Simulation summary

Within PBE+D3(BJ), Si_Ga (site 3 of 4) in Ga4Se3S (P3m1, No. 156) (site fraction 1/16) is found to have a lattice parameter along the a axis of 3.747 angstrom, a cell parameter along the c axis of 15.64 angstrom, a mean dopant-site bond length (CN = 4) of 2.394 angstrom and a ΔV_atom/V_atom of -0.256 %.

Ag_Zn in MgZnTe2 (P-4m2, No. 115) (site fraction 1/8) was studied in DFT (PBEsol), where its lattice parameter along the a axis equals 4.414 angstrom, its cell parameter along the c axis equals 6.313 angstrom, its mean dopant-site bond length (CN = 4) equals 2.739 angstrom and its ΔV_atom/V_atom equals 0.474 %.

Hf_La in LaN3O6 (R3m, No. 160) (site fraction 1/5) was studied in DFT (PBEsol), where its lattice parameter along the a axis equals 10.18 angstrom, its cell parameter along the c axis equals 4.149 angstrom, its mean dopant-site bond length (CN = 9) equals 2.287 angstrom and its ΔV_atom/V_atom equals -5.538 %.

Within DFT (PBE), beta′-ZnAg (Pm-3m, No. 221) is found to have a lattice parameter along the a axis of 3.179 angstrom. Measurements on ZnAg (Pm-3m) find a = 3.15 Å (β, CsCl type).

Within PBE+D3(BJ), Pb_Bi (site 1 of 2) in Bi3Se4 (R-3m, No. 166) (site fraction 1/12) is found to have a lattice parameter along the a axis of 4.284 angstrom, a cell parameter along the c axis of 37.59 angstrom, a mean dopant-site bond length (CN = 6) of 3.040 angstrom and a ΔV_atom/V_atom of 0.237 %.

Within DFT (PBE), MgPb (R-3m, No. 166) is found to have a lattice parameter along the a axis of 3.562 angstrom, a cell parameter along the c axis of 14.68 angstrom, a D_calc of 7.149 g/cc, a mean NN distance of 3.196 angstrom and a min. internuclear distance of 3.196 angstrom.

Within DFT (PBE), Fe substituting for Mn in CaMnSi (P4/nmm) (12.5% Fe) is found to have a lattice parameter along the a axis of 3.925 angstrom, a cell parameter along the c axis of 7.723 angstrom, a mean dopant-site bond length (CN = 4) of 2.371 angstrom and a ΔV_atom/V_atom of -0.938 %.

Within DFT (PBEsol), Ge3Si (P3m1, No. 156) is found to have a lattice parameter along the a axis of 3.960 angstrom and a cell parameter along the c axis of 13.05 angstrom.

Pb2SSe (P4/mmm) was studied in DFT (PBEsol), where its lattice parameter along the a axis equals 4.249 angstrom and its cell parameter along the c axis equals 6.004 angstrom.

Se_S in NaInS2 (R-3m, No. 166) (site fraction 1/14) was studied in DFT (PBEsol), where its lattice parameter along the a axis equals 3.812 angstrom, its cell parameter along the c axis equals 19.97 angstrom, its mean dopant-site bond length (CN = 6) equals 2.821 angstrom and its ΔV_atom/V_atom equals 1.061 %.

Within DFT (PBE), thortveitite (Sc2Si2O7) is found to have a lattice parameter along the a axis of 6.553 angstrom, a length of lattice vector b of 8.578 angstrom, a cell parameter along the c axis of 4.734 angstrom, a D_calc of 3.304 g/cc, a mean NN distance of 1.723 angstrom and an angle β between the conventional lattice vectors a and c of 102.9 °. Experimentally, it has a = 6.503, b = 8.498, c = 4.682 Å (structure refinement, on the paper's own axes) and a density of 3.39 g/cm³.

cubic PdSe2 was studied in DFT (PBE), where its lattice parameter along the a axis equals 6.268 angstrom, its D_calc equals 7.129 g/cc, its mean NN distance equals 2.500 angstrom and its min. internuclear distance equals 2.436 angstrom. When PdSe2 (distorted pyrite-type orthorhombic, Pbca) is measured, the density is 6.77 g/cm³.

Zn_Al in GaAlN2 (Pmc21, No. 26) (site fraction 1/8) was studied in DFT (PBE), where its lattice parameter along the a axis equals 3.185 angstrom, its length of lattice vector b equals 5.503 angstrom, its cell parameter along the c axis equals 5.166 angstrom, its mean dopant-site bond length (CN = 4) equals 2.026 angstrom and its ΔV_atom/V_atom equals 1.027 %.

Within r2SCAN meta-GGA, F substituting for O in ZrO2 (P42/nmc) (1 in 16) is found to have a lattice parameter along the a axis of 3.623 angstrom, a cell parameter along the c axis of 5.192 angstrom, a mean dopant-site bond length (CN = 2) of 2.166 angstrom and a ΔV_atom/V_atom of 0.463 %.

NbTaC2 (P4/mmm, No. 123) was studied in DFT (PBEsol), where its lattice parameter along the a axis equals 3.146 angstrom, its cell parameter along the c axis equals 4.431 angstrom, its D_calc equals 11.28 g/cc, its mean NN distance equals 2.216 angstrom and its min. internuclear distance equals 2.216 angstrom.

Within DFT (PBEsol), B substituting for Ge (site 2 of 2) in SnGe2SiO8 (Imm2) (25% B) is found to have a lattice parameter along the a axis of 6.223 angstrom, a length of lattice vector b of 6.321 angstrom, a cell parameter along the c axis of 5.944 angstrom, a mean dopant-site bond length (CN = 6) of 1.918 angstrom and a ΔV_atom/V_atom of 0.280 %.

In3Sb2As (P21, No. 4) was studied in DFT (PBE), where its lattice parameter along the a axis equals 6.493 angstrom, its length of lattice vector b equals 6.494 angstrom and its cell parameter along the c axis equals 10.23 angstrom.

Within DFT (PBEsol), Mn3Ge (P63/mmc, No. 194) is found to have a lattice parameter along the a axis of 5.086 angstrom, a cell parameter along the c axis of 4.106 angstrom, a D_calc of 8.573 g/cc, a mean NN distance of 2.478 angstrom and a min. internuclear distance of 2.456 angstrom. When it is measured, a = 5.36, c = 4.32 Å (hexagonal DO19).

C15 TaCo2 (Fd-3m, No. 227) was studied in DFT (PBE), where its lattice parameter along the a axis equals 6.718 angstrom. As measured, it has a = 6.765 Å (MgCu2 type).

Within DFT (PBEsol), Au5Sb (R32, No. 155) is found to have a lattice parameter along the a axis of 5.183 angstrom and a cell parameter along the c axis of 14.02 angstrom.

Sc_Ti in Sr2ZrTiO6 (I4/m, No. 87) (site fraction 1/4) was studied in DFT (PBE), where its lattice parameter along the a axis equals 5.748 angstrom, its cell parameter along the c axis equals 8.111 angstrom, its mean dopant-site bond length (CN = 6) equals 2.091 angstrom and its ΔV_atom/V_atom equals 1.788 %.

Cl_Te in ZnTe (I-4m2, No. 119) (doped with 25% chlorine and biaxially strained by +1.2% in the (001) plane) was studied in DFT (PBE), where its lattice parameter along the a axis equals 4.423 angstrom, its mean dopant-site bond length (CN = 4) equals 2.672 angstrom and its ΔV_atom/V_atom equals -0.091 %.

Au_Pd in PdZnP4 (Pc, No. 7) (site fraction 1/4) was studied in DFT (PBEsol), where its lattice parameter along the a axis equals 5.979 angstrom, its length of lattice vector b equals 4.895 angstrom, its cell parameter along the c axis equals 7.552 angstrom, its mean dopant-site bond length (CN = 6) equals 2.584 angstrom and its ΔV_atom/V_atom equals 1.777 %.

Within r2SCAN meta-GGA, Sn_Ge in antifluorite Mg2Ge (site fraction 1/16) is found to have a lattice parameter along the a axis of 6.380 angstrom, a mean dopant-site bond length (CN = 8) of 2.847 angstrom and a ΔV_atom/V_atom of 1.202 %.